{"formula": "Ag5PS4Cl2", "sg": "Amm2", "case": "ε_biax = -0.8% in the (010) plane", "xc": "HSE06@PBE", "calculated band gap Eg [eV]": 2.52, "experiment": "unstrained Ag5PS4Cl2 (Amm2): optical gap 2.71 eV (at room temperature, by diffuse reflectance)"}
{"formula": "zinc blende SiC", "xc": "DFT (PBEsol)", "calculated band gap Eg [eV]": 1.25, "experiment": "band gap 2.3 eV (β, sphalerite, 298 K)"}
{"formula": "GeSSe", "case": "sheet", "xc": "HSE03", "calculated band gap Eg [eV]": 0.60}
{"formula": "wurtzite AlP", "case": "at 3 GPa", "xc": "HSE06@PBE", "calculated band gap Eg [eV]": 2.65, "experiment": "AlP (zincblende, F-43m) at ambient pressure: band gap 2.45 eV (298 K, indirect)"}
{"formula": "Cu6InAuS4", "sg": "R-3", "case": "ε_biax = -1.5% in the (10-10) plane", "xc": "DFT (PBE)", "calculated band gap Eg [eV]": 0.00}
{"formula": "ordered Mg0.75Zn0.25Te", "sg": "P-43m", "case": "ε_biax = +2% in the (111) plane", "xc": "PBE0@PBE", "calculated band gap Eg [eV]": 3.06}
{"formula": "ordered Sn0.125Ge0.75Si0.125", "sg": "R3m", "xc": "DFT (r2SCAN)", "calculated band gap Eg [eV]": 0.00}
{"formula": "MgH2", "sg": "Pnma", "xc": "LDA (VWN)", "calculated band gap Eg [eV]": 1.61}
{"formula": "ordered Ba0.5Sr0.5FI", "sg": "R-3m", "xc": "DFT (PBE)", "calculated band gap Eg [eV]": 2.27}
{"formula": "BaMgSn2O6", "sg": "P4/mmm", "xc": "HSE06@PBE", "calculated band gap Eg [eV]": 2.97}
{"formula": "InBN2", "sg": "Amm2", "xc": "r2SCAN+rVV10", "calculated band gap Eg [eV]": 1.31}
{"formula": "AlBN2", "sg": "P-6m2", "xc": "GW (G0W0 from LDA)", "calculated band gap Eg [eV]": 3.82}
{"formula": "Li3TaSe2Te2", "sg": "Cc", "xc": "DFT (PBE)", "calculated band gap Eg [eV]": 2.04}
{"formula": "ordered Ge0.5Si0.5C", "sg": "P-4m2", "case": "ε_biax = -2.25% in the (001) plane", "xc": "GW (G0W0 from LDA)", "calculated band gap Eg [eV]": 2.17}
{"formula": "PdCuNiSn", "sg": "F-43m", "case": "at 7.5 GPa", "xc": "DFT (PBEsol)", "calculated band gap Eg [eV]": 0.00}
{"formula": "BiAlO3", "sg": "R-3c", "xc": "DFT (PBE)", "calculated band gap Eg [eV]": 2.56}
{"formula": "Y2GeO5", "sg": "C2/c", "case": "+2.4% biaxial strain in the (100) plane", "xc": "HSE06@PBE", "calculated band gap Eg [eV]": 5.86}
{"formula": "BiSbS3", "case": "nanosheet", "xc": "HSE06@PBE", "calculated band gap Eg [eV]": 1.40}
{"formula": "HfSiO4", "sg": "P2", "xc": "DFT (r2SCAN)", "calculated band gap Eg [eV]": 5.15, "experiment": "HfSiO4 (amorphous): band gap 6.0 eV"}
{"formula": "ReCrS4", "sg": "P-6m2", "xc": "rVV10", "calculated band gap Eg [eV]": 0.00}
{"formula": "stannite Cu2MnSnS4", "sg": "I-42m", "case": "+0.75% biaxial strain in the (100) plane", "xc": "DFT (PBE)", "calculated band gap Eg [eV]": 0.00, "experiment": "unstrained Cu2MnSnS4 (stannite, I-42m): band gap 1.59 eV (direct)"}
{"formula": "CdSO4", "sg": "Cmcm", "case": "cell parameters taken from CaSO4", "xc": "HSE06@PBE", "calculated band gap Eg [eV]": 4.97}
{"formula": "ordered Cd0.5Zn0.5Se", "sg": "P3m1", "xc": "PBE+D3(BJ)", "calculated band gap Eg [eV]": 0.71, "experiment": "Cd0.5Zn0.5Se (alloy, F-43m): band gap 2.1 eV (experimental value quoted from Adachi's 2009 compilation)"}
{"formula": "GaAlO3", "sg": "R3m", "xc": "DFT (LDA)", "calculated band gap Eg [eV]": 1.87, "experiment": "GaAlO3 (alloy, R-3c): band gap 6.45 eV (film, XPS energy-loss onset)"}
{"formula": "InGa2N3", "sg": "I-4m2", "case": "[001] axis strained uniaxially by +2%", "xc": "PBE0@PBE", "calculated band gap Eg [eV]": 2.35}
{"formula": "ordered Cd0.5Zn0.5Te", "sg": "P3m1", "xc": "DFT (PBE)", "calculated band gap Eg [eV]": 0.61}
{"formula": "rock salt TiN", "sg": "Fm-3m", "case": "-4.5% equibiaxial strain in (001), other strain components zero", "xc": "revPBE", "calculated band gap Eg [eV]": 0.00, "experiment": "unstrained TiN (rock-salt (B1), Fm-3m): band gap 0 eV (a metal, no gap)"}
{"formula": "ordered Cd0.25Zn0.75S0.25Se0.75", "sg": "R3m", "case": "[1-100] axis strained uniaxially by +1%", "xc": "revTPSS", "calculated band gap Eg [eV]": 1.30}
{"formula": "SnBiBr", "sg": "P3m1", "xc": "r2SCAN+rVV10", "calculated band gap Eg [eV]": 0.00}
{"formula": "ordered Sn0.5Ge0.5", "sg": "F222", "case": "ε_biax = -2.4% in the (100) plane", "xc": "DFT (PBEsol)", "calculated band gap Eg [eV]": 0.00}
{"formula": "ordered In0.5Al0.5Sb", "sg": "P-4m2", "xc": "PBEsol0", "calculated band gap Eg [eV]": 1.52}
{"formula": "CuBr", "sg": "P6_3/mmc", "xc": "GW (G0W0 from PBEsol)", "calculated band gap Eg [eV]": 1.15, "experiment": "CuBr (zinc blende, F-43m): band gap 2.91 eV (300 K)"}